Task: estimate the HSE06 result for Sr2ZnN2 [I4/mmm, tetragonal].
Answer: calculated least direct gap 1.69 eV

Task: estimate the PBE result for Ca4In2N [I41/amd].
Answer: density 3.79 g/cm³, energy above competing phases -29 meV/atom, cohesive energy 3.16 eV/atom and states at Fermi level 0.32 per eV per atom
Measurements on Ca4In2N (tetragonal) find a density of 3.82 g/cm³ (X-ray density from lattice parameters).

Q: What does optB86b-vdW give for TlAgSe [Pnma, orthorhombic]?
A: The energy of formation is -0.2 eV per atom.
In the lab, it shows a formation enthalpy of -74.3 kJ/mol (298 K, EMF).

Q: What does r²SCAN+rVV10 give for LiAgS [C2/m, monoclinic]?
A: The energy of formation is -0.8 eV per atom.

Q: What does DD-r²SCANH with spin-orbit coupling give for Ba2Ca2As2O [I4/mmm]?
A: The calculated band gap is 1.3 eV.

Q: What does PBE give for Ti5ON4 [I4/m, tetragonal]?
A: The density is 5.35 g/cm³, the cohesive energy is 6.94 eV/atom and the states at Fermi level is 0.39 per eV per atom.

Task: estimate the PBE result for Pt2MnGa [I4/mmm, tetragonal].
Answer: bulk modulus 180 GPa

Q: What does the Bethe-Salpeter equation (on r²SCAN's bands) give for mercuric fluoride (HgF2) [Fm-3m, cubic] (gap: HSE06)?
A: The binding energy of the lowest singlet exciton by the Bethe-Salpeter equation is 0.392 eV and the height of the lowest singlet exciton above the lowest triplet is 58.3 meV.